{"formula": "Mo (molybdenum)", "measured": "volume 15.57 Å³/atom (diffraction)", "xc": "SevenNet-0 (machine-learned potential)", "average volume per atom [A^3/atom]": 15.9}
{"formula": "Ge2SnSiO8", "sg": "#47", "xc": "SevenNet-0 (machine-learned potential)", "average volume per atom [A^3/atom]": 10.1}
{"formula": "Si7Ge", "sg": "#215", "xc": "PBEsol", "average volume per atom [A^3/atom]": 20.4}
{"formula": "Bi4Se4I3Br", "sg": "#6", "xc": "r2SCAN", "average volume per atom [A^3/atom]": 34.3}
{"formula": "ScSnSbTe4", "sg": "#22", "xc": "PBE", "average volume per atom [A^3/atom]": 33.4}
{"formula": "AuAl", "sg": "#62", "xc": "MACE-MPA-0 (machine-learned potential)", "average volume per atom [A^3/atom]": 17.5}
{"formula": "BiSbScFeO6", "sg": "#146", "xc": "PBEsol", "average volume per atom [A^3/atom]": 13.1}
{"formula": "HfSiS", "sg": "P4/nmm", "measured": "volume 16.52 Å³/atom (diffraction)", "xc": "RPBE", "average volume per atom [A^3/atom]": 17.1}
{"formula": "Sn2SiGe3", "sg": "#36", "xc": "GFN1-xTB (tight binding)", "average volume per atom [A^3/atom]": 26.1}
{"formula": "VTiCN", "sg": "#160", "xc": "MACE-MPA-0 (machine-learned potential)", "average volume per atom [A^3/atom]": 9.3}
{"formula": "CuZnAl4", "sg": "#97", "xc": "PBEsol", "average volume per atom [A^3/atom]": 15.1}
{"formula": "PbCdHgZn3Se6", "sg": "#8", "xc": "PET-MAD-S 1.6 (machine-learned potential)", "average volume per atom [A^3/atom]": 26.2}
{"formula": "Ti2PBr", "sg": "#187", "xc": "PBE", "average volume per atom [A^3/atom]": 17.0}
{"formula": "Ga4Sb3As", "sg": "#215", "xc": "PBEsol", "average volume per atom [A^3/atom]": 27.1}
{"formula": "Al3InO6", "sg": "#8", "xc": "PBE", "average volume per atom [A^3/atom]": 10.9}
{"formula": "Cd4HgTeSe4", "sg": "Cm", "xc": "Stillinger-Weber (force field)", "average volume per atom [A^3/atom]": 28.9}